Sr2HfZrO6 (I4/m), -1.5% biaxial strain in the (001) plane, other dimensions held by DFT (PBE) -> mean electron mass 0.69 electron masses
tetragonal TiCaO3 (#140), [110] axis strained uniaxially by -1% by DFT (r2SCAN) -> lattice constant a 5.349 Å, lattice constant c 7.816 Å, density 4.038 g/cm³, mean distance to the nearest neighbour 2.041 Å, shortest distance from O to its first shell of neighbours 1.934 Å, longest distance from O to its first shell of neighbours 1.954 Å [expt.: unstrained TiCaO3 (orthorhombic, Pnma): density = 4.1 g/cm³; unstrained TiCaO3 (tetragonal, I4/mcm): a = 5.498, c = 7.783 Å (high-temperature phase, between 1498 and 1634 K)]
ZnMgTe2 (#156), -0.8% isotropic strain within the (0001) plane by CHGNet 0.3.0 (machine-learned potential) -> energy relative to the unstrained cell 0.514 meV/atom, mean in-plane stress, positive in tension -0.321 GPa
Al2PSb (P3m1) by DFT (r2SCAN) (remark: doubtful: it includes the strain energy of another functional's geometry) -> energy of formation -0.42 eV per atom
BiAs (#160) by DFT (PBEsol) -> energy of formation -0.02 eV per atom
GaInN2 (#156), +1.5% biaxial (0001) strain at constant perpendicular cell length by DFT (r2SCAN) -> energy relative to the unstrained cell 6.420 meV/atom, mean in-plane stress, positive in tension 5.178 GPa
TiMoRu6 (P-6m2), +0.8% biaxial strain in the (11-20) plane by DFT (PBEsol) -> density of states within about 0.2 eV of the Fermi level 1.277 states/eV per atom, energy relative to the unstrained cell 2.348 meV/atom, mean in-plane stress, positive in tension 3.721 GPa
ZnPdTi2 (#123) by rVV10 -> volume 15.9 Å³ per atom
TeSe2 (#96), +2% biaxial (110) strain at constant perpendicular cell length by DFT (PBE) -> hole mass (harmonic mean over directions) 0.509 m_e, energy relative to the unstrained cell 1.824 meV/atom, mean in-plane stress, positive in tension 0.637 GPa
β-CrPO4, -3% isotropic strain within the (001) plane by PBE0 (remark: not the ground state) -> largest spin moment on one atom 2.892 μB [expt.: CrPO4 (Cmcm): ordered moment = 2.55 μB (for Cr, give or take 0.1, at 5 K, by neutron diffraction, on a powder)]
W2HfTaN4 (#25), Pmm2 configuration, 67% heteroatomic pairs by WC -> computed band gap 0.00 eV
TiBaSb2 (#139) by DFT (PBEsol) -> density of states within about 0.2 eV of the Fermi level 0.897 states/eV per atom
Al4MnHo (#63) by DFT (PBE) -> volume 17.8 Å³ per atom
GeF4 (#139) by PBE+D3(BJ) -> static permittivity 16.8
Ga2NSb (#115) by DFT (PBEsol) -> volume 18.7 Å³ per atom
Al3Ta (#44) by DFT (PBE) -> density 6.623 g/cm³, mean distance to the nearest neighbour 2.817 Å, lattice constant a 2.913 Å, lattice constant b 9.200 Å, lattice constant c 4.900 Å, mean distance from the Ta site to its 12 nearest neighbours 2.850 Å [expt.: Al3Ta (tetragonal, I4/mmm): density = 6.74 g/cm³ (theoretical density)]
SnTl2Cl6 (#225) by r2SCAN0 -> computed band gap 4.74 eV
Ge7Si (#8) by MACE-MPA-0 (machine-learned potential) -> energy of formation 0.00 eV per atom
Hf2ZrTiSi4 (Pm) by PET-OMAD-S (machine-learned potential) -> volume 16.4 Å³ per atom
SnHf3O8 (#38) by DFT (LDA) -> energy of formation -3.46 eV per atom
Pb4SnGe5 (#82) by PET-OMAD-S (machine-learned potential) -> lowest optical phonon at the zone centre (negative if imaginary) 31.20 cm⁻¹
Ge4SSe3 (#6), +3.6% biaxial (001) strain at constant perpendicular cell length by HSE06@PBE -> computed band gap 1.49 eV [expt.: GeS0.25Se0.75 (alloy, Pnma): band gap = 1.27 eV (nanostructure, diffuse reflectance)]
W2Ta2S5Se3 (#8) by optB88-vdW -> energy of formation -0.99 eV per atom
GeSO3 (#11) by DFT (PBEsol) -> mean distance from the Ge site to its 9 nearest neighbours 2.758 Å
Sr2PbNbO6 (P4/mmm) by SevenNet-l3i5 (machine-learned potential) -> volume 15.2 Å³ per atom
Ge4Si (#74), -2% isotropic strain within the (010) plane by SevenNet-l3i5 (machine-learned potential) -> volume 22.4 Å³ per atom
Cd2SeTe (P3m1) by r2SCAN+rVV10 -> volume 31.4 Å³ per atom
Sc4C2Ge (#160) by r2SCAN+rVV10 -> density of states within about 0.2 eV of the Fermi level 0.414 states/eV per atom
Zn2Cd4S3Se3 (#156) by DFT (PBE) -> volume 25.9 Å³ per atom
cubic perovskite NaGeI3 by DFT (PBEsol) -> energy of formation -0.74 eV per atom
Hf11MgSi8 (#83) by DFT (PBE) -> density 10.12 g/cm³, mean distance to the nearest neighbour 2.624 Å, lattice constant a 7.002 Å, lattice constant c 7.406 Å, mean distance from the Hf site to its first shell of neighbours 2.825 Å
InGa2P3 (P3m1), on the lattice of InGa2As3 by PET-OMAD-S (machine-learned potential) -> bulk modulus 42 GPa